Calculated properties

Calculations on F$_6$PdRu in #148 with r2SCAN (remark: without LO-TO splitting) yield a highest-frequency Γ mode without LO–TO splitting of 579 cm^-1. Calculations on lanthanum aluminum germanide in #191 (in the unit cell of LaGaGe) with HSE06 yield a theoretical energy gap of 0.00 eV. In the lab, unstrained LaAlGe (body-centred tetragonal, LaPtSi type, I41md) shows a band gap of 0 eV (metallic, no gap). Calculations on CaSbNO2 in Ima2 with mBEEF yield an electron effective mass m* of 0.49 m0. With GAM, we obtain for GePbSe$_2$ in #129 a V/N of 31.3 A^3/atom. With MACE-MPA-0 (machine-learned potential), we obtain for tetragonal Rb₂MoI₄Br₂ in #139 (remark: doubtful: it relaxed to a cell whose proportions differ from the given one's by over 8%) a V/N of 40.3 A^3/atom. Calculations on Sr2IrH5 in I4mm with HSE06 yield a theoretical direct band gap of 1.230 eV. With HSE06, we obtain for AuI$_4$In in #82 a theoretical direct band gap of 2.620 eV. With PBEsol, we obtain for AgCoMg$_2$Zn$_2$ in #12 (remark: without LO-TO splitting) a highest-frequency Γ mode without LO–TO splitting of 306 cm^-1.